Computed values

With PBEsol, we obtain for SrFeNO2 (P4/mmm) a density of 5.732 g/cm³, a mean distance to the nearest neighbour of 2.026 Å, a lattice constant a of 3.934 Å, a lattice constant c of 3.546 Å and a mean distance from the N site to its 2 nearest neighbours of 1.773 Å.
With PBEsol, we obtain for BaAl4 (I4/mmm) a density of 3.554 g/cm³, a mean distance to the nearest neighbour of 2.834 Å, a lattice constant a of 4.519 Å, a lattice constant c of 11.22 Å and a mean distance from the Ba site to its 16 nearest neighbours of 3.531 Å. Experimentally, it has a density of 3.54 g/cm³ (X-ray density) and a = 4.566, c = 11.278 Å (body-centred tetragonal BaAl4 type).
Calculations on BaCaHfZrO6 (Pmmm) with PBEsol yield a density of 6.414 g/cm³, a mean distance to the nearest neighbour of 2.227 Å, a lattice constant a of 4.123 Å, a lattice constant b of 5.837 Å, a lattice constant c of 5.842 Å and a mean distance from the Ca site to its 12 nearest neighbours of 2.901 Å.
Calculations on WSi3O8 (C2) with PBEsol (remark: doubtful: a missing or small moment may come from starting with too little spin, or none) yield a density of 3.342 g/cm³, a mean distance to the nearest neighbour of 1.644 Å, a lattice constant a of 7.904 Å, a lattice constant b of 6.240 Å, a lattice constant c of 7.984 Å and a β of the conventional cell of 91.31 °.
Calculations on In4YSb3N8 (P3m1) with PBEsol yield a density of 6.345 g/cm³, a mean distance to the nearest neighbour of 2.177 Å, a lattice constant a of 3.660 Å, a lattice constant c of 23.13 Å and a mean distance from the Sb site to its 4 nearest neighbours of 2.251 Å.
With PBE, we obtain for TlNaCl2 (R-3m) a density of 4.333 g/cm³, a mean distance to the nearest neighbour of 2.988 Å, a lattice constant a of 4.264 Å, a lattice constant c of 21.77 Å and a mean distance from the Tl site to its 6 nearest neighbours of 3.223 Å.
Calculations on NiSi (Cmmm) with PBEsol yield a density of 6.517 g/cm³, a mean distance to the nearest neighbour of 2.426 Å, a lattice constant a of 3.989 Å, a lattice constant b of 4.011 Å, a lattice constant c of 2.764 Å and a mean distance from the Ni site to its 7 nearest neighbours of 2.430 Å. Measurements on NiSi (B31 (MnP type), Pnma) find a density of 5.86 g/cm³.
With PBEsol, we obtain for PtSe (Fm-3m) a density of 12.87 g/cm³, a mean distance to the nearest neighbour of 2.605 Å, a lattice constant a of 5.210 Å and a shortest distance from Pt to another atom of 2.605 Å.
Calculations on Pb2TiZrO6 (P4/mmm) with PBEsol yield a density of 8.176 g/cm³, a mean distance to the nearest neighbour of 2.140 Å, a lattice constant a of 4.055 Å, a lattice constant c of 8.024 Å and a mean distance from the Ti site to its 6 nearest neighbours of 1.986 Å.
With LDA, we obtain for TaNSe (P21/c) a density of 10.75 g/cm³, a mean distance to the nearest neighbour of 2.218 Å, a lattice constant a of 5.318 Å, a lattice constant b of 5.725 Å, a lattice constant c of 5.609 Å and a β of the conventional cell of 97.46 °.
With PBE, we obtain for K3TiF7 (P4/mbm) a density of 2.646 g/cm³, a mean distance to the nearest neighbour of 2.212 Å, a lattice constant a of 8.043 Å, a lattice constant c of 5.785 Å and a mean distance from the K site to its first shell of neighbours of 2.907 Å.
Calculations on Ta2W3 (C2/m) with PBEsol yield a density of 18.55 g/cm³, a mean distance to the nearest neighbour of 2.728 Å, a lattice constant a of 13.15 Å, a lattice constant b of 4.517 Å, a lattice constant c of 2.779 Å and a β of the conventional cell of 97.82 °.
With PBEsol, we obtain for AlTaO4 (Cmc21) a density of 6.342 g/cm³, a mean distance to the nearest neighbour of 1.841 Å, a lattice constant a of 3.624 Å, a lattice constant b of 15.95 Å, a lattice constant c of 4.928 Å and a mean distance from the Al site to its 7 nearest neighbours of 2.216 Å. As measured, AlTaO4 (alumotantite, Pbcn) has a density of 7.47 g/cm³.
With PBEsol, we obtain for TaMoO4 (P21/c) a density of 8.360 g/cm³, a mean distance to the nearest neighbour of 1.988 Å, a lattice constant a of 5.597 Å, a lattice constant b of 4.920 Å, a lattice constant c of 5.661 Å and a β of the conventional cell of 119.7 °.
Calculations on MnCuAl2 (P4/mmm) with PBE yield a density of 5.417 g/cm³, a mean distance to the nearest neighbour of 2.592 Å, a lattice constant a of 2.814 Å, a lattice constant c of 6.675 Å and a mean distance from the Cu site to its 12 nearest neighbours of 2.676 Å.
With PBEsol, we obtain for Fe4S3F5 (Cmcm) (remark: not the ground state) a density of 4.059 g/cm³, a mean distance to the nearest neighbour of 2.058 Å, a lattice constant a of 7.143 Å, a lattice constant b of 7.543 Å, a lattice constant c of 12.59 Å and a mean distance from the S site to its 3 nearest neighbours of 2.247 Å.
Calculations on B2 CuSc (Pm-3m) with PBE yield a density of 5.198 g/cm³, a mean distance to the nearest neighbour of 2.824 Å, a lattice constant a of 3.261 Å and a mean distance from the Sc site to its 8 nearest neighbours of 2.824 Å. When it is measured, a = 3.256 Å (diffraction).
With PBE, we obtain for Ga3PAs2 (Imm2) a density of 4.754 g/cm³, a mean distance to the nearest neighbour of 2.421 Å, a lattice constant a of 4.005 Å, a lattice constant b of 12.01 Å, a lattice constant c of 5.663 Å and a mean distance from the As site to its 4 nearest neighbours of 2.479 Å.
Calculations on HfZrSe3Te3 (Pm) with PBE+D3(BJ) yield a density of 7.161 g/cm³, a mean distance to the nearest neighbour of 2.726 Å, a lattice constant a of 5.740 Å, a lattice constant b of 3.754 Å, a lattice constant c of 9.664 Å and a β of the conventional cell of 97.95 °.
With PBE, we obtain for NiPtTe2 (P-3m1) a density of 10.34 g/cm³, a mean distance to the nearest neighbour of 2.717 Å, a lattice constant a of 4.174 Å, a lattice constant c of 5.419 Å and a mean distance from the Ni site to its 8 nearest neighbours of 2.720 Å.
With PBEsol, we obtain for CsSrF3 (R-3c) a density of 4.394 g/cm³, a mean distance to the nearest neighbour of 2.507 Å, a lattice constant a of 6.700 Å, a lattice constant c of 16.19 Å and a mean distance from the Sr site to its 6 nearest neighbours of 2.385 Å.
With LDA, we obtain for Cd3HgTe4 (P-43m) (+1% (001) biaxial strain) a density of 6.506 g/cm³, a mean distance to the nearest neighbour of 2.789 Å, a shortest distance from Te to its first shell of neighbours of 2.787 Å, a longest distance from Te to its first shell of neighbours of 2.801 Å and a strain normal to the (001) plane of -1.394 %.
With PBEsol, we obtain for RhAl2 (P4/mmm) a density of 5.241 g/cm³, a mean distance to the nearest neighbour of 2.530 Å, a lattice constant a of 4.229 Å, a lattice constant c of 2.779 Å and a mean distance from the Rh site to its 10 nearest neighbours of 2.580 Å.
Calculations on ZnMnSeTe (Pm) with PBEsol yield a density of 6.645 g/cm³, a mean distance to the nearest neighbour of 2.676 Å, a lattice constant a of 6.656 Å, a lattice constant b of 3.833 Å, a lattice constant c of 6.763 Å and a β of the conventional cell of 108.7 °.
Calculations on Pb3HfTi2O9 (Pmm2) with r2SCAN yield a density of 8.669 g/cm³, a mean distance to the nearest neighbour of 2.030 Å, a lattice constant a of 3.988 Å, a lattice constant b of 11.84 Å, a lattice constant c of 4.217 Å and a mean distance from the Hf site to its 6 nearest neighbours of 2.073 Å.
With rev-vdW-DF2, we obtain for Sn4GeS2Se8 (P3m1) a density of 5.540 g/cm³, a mean distance to the nearest neighbour of 2.684 Å, a lattice constant a of 3.790 Å, a lattice constant c of 29.96 Å and a mean distance from the Ge site to its 6 nearest neighbours of 2.594 Å.
Calculations on WAl2B2 (Imm2) with PBEsol yield a density of 6.929 g/cm³, a mean distance to the nearest neighbour of 2.032 Å, a lattice constant a of 3.184 Å, a lattice constant b of 7.117 Å, a lattice constant c of 5.487 Å and a mean distance from the W site to its 4 nearest neighbours of 2.292 Å.
With PBEsol, we obtain for CaLi2 (I4/mmm) a density of 1.095 g/cm³ and a lattice constant a of 3.795 Å.
Calculations on RuGe (P63/mmc) (B4-type starting model) with PBE yield a density of 7.654 g/cm³, a mean distance to the nearest neighbour of 2.431 Å, a lattice constant a of 4.210 Å, a lattice constant c of 4.910 Å and a shortest distance from Ru to another atom of 2.431 Å.
Calculations on Zn2Ag3In3 (P-6m2) with PBE yield a density of 8.196 g/cm³, a mean distance to the nearest neighbour of 2.879 Å, a lattice constant a of 6.435 Å, a lattice constant c of 4.513 Å and a mean distance from the Zn site to its 12 nearest neighbours of 3.049 Å.
Calculations on NiSe (Fm-3m) (+1% (001) biaxial strain) with PBEsol yield a density of 7.648 g/cm³, a mean distance to the nearest neighbour of 2.439 Å, a shortest distance from Se to its first shell of neighbours of 2.439 Å, a longest distance from Se to its first shell of neighbours of 2.475 Å and a strain normal to the (001) plane of -0.495 %. Experimentally, unstrained NiSe (phase not stated) has a density of 7.2 g/cm³ (300 K).
Calculations on YSc2AlN4 (P1) (P1 ordering, 50% unlike pairs) with PBEsol yield a density of 4.788 g/cm³, a mean distance to the nearest neighbour of 2.147 Å, a lattice constant a of 5.475 Å, a lattice constant b of 6.329 Å and a lattice constant c of 6.381 Å.